monoclinic WO3 [P21/c] / r2SCAN meta-GGA / formation energy: -2.29 eV/atom; vs measured: formation enthalpy -842.7 kJ/mol, or -2.184 eV/atom (monoclinic, 298 K)
MnB4 [P21/c] / BEEF-vdW / elastic constant C33: 532 GPa / elastic constant C44: 236 GPa / elastic constant C66: 230 GPa
SnGa4S7 [Pc] / vdW-DF3-opt2 / formation energy: -0.69 eV/atom
sodium β-alumina (Al11NaO17) / AM05 / bulk modulus: 156 GPa; vs measured: bulk modulus 150 GPa (β-Al2O3)
Ca2Mg5Si8O24H2 [C2/m] / HSEsol (remark: of the electrons alone, at long wavelengths) / refractive index: 1.61 / birefringence: 0.0287; vs measured: refractive index 1.622 (tremolite, single crystal, at 589 nm, mean of principal indices), size of the birefringence 0.0265 (tremolite, single crystal)
C15 YFe2 [Fd-3m] / BEEF-vdW / formation energy: -0.08 eV/atom
InO3H3 [R-3], using the r²SCAN-relaxed structure / evGW0 / calculated least direct gap: 6.09 eV; vs measured: InO3H3 (Im-3): band gap 5.15 eV
In2Na2SiS6 [Cc] / HSEsol / calculated least direct gap: 3.48 eV; vs measured: band gap 3.27 eV (monoclinic)
t-ZrO2 / PBE+D3 / static dielectric constant: 61.4; vs measured: static permittivity 26 (tetragonal, ceramic, 298 K, at 100 kHz)
α-MoMnO4 / r2SCAN meta-GGA / spin moment of Mn: 4.08 μB
chalcopyrite GaCuSe2 / r2SCAN+rVV10 / volume: 21.5 Å³/atom; vs measured: volume 21.76 Å³/atom (293 K, diffraction)
InSmBa2Se5 [Cmc21] / HSE06+D3 (remark: 4f levels left out) / calculated band gap: 1.99 eV
Zn2MoO7Se [P21] / PBE+D3 (remark: D3 may have made this false) / lattice constant a: 5.162 Å / lattice constant b: 8.381 Å / lattice constant c: 7.275 Å / cell angle β: 99.33 degrees
wurtzite-stannite CdCu2SiS4, using the r²SCAN-relaxed structure / DD-RSH-CAM with spin-orbit coupling / calculated least direct gap: 3.00 eV; vs measured: optical gap 2.52 eV (at an unstated temperature, by diffuse reflectance spectroscopy)
cubic perovskite TiEuO3 / optB86b-vdW / formation energy: -3.38 eV/atom
D024 Ni3Ti / vdW-DF-cx / formation energy: -0.52 eV/atom; vs measured: formation enthalpy -140 kJ/mol (DO24)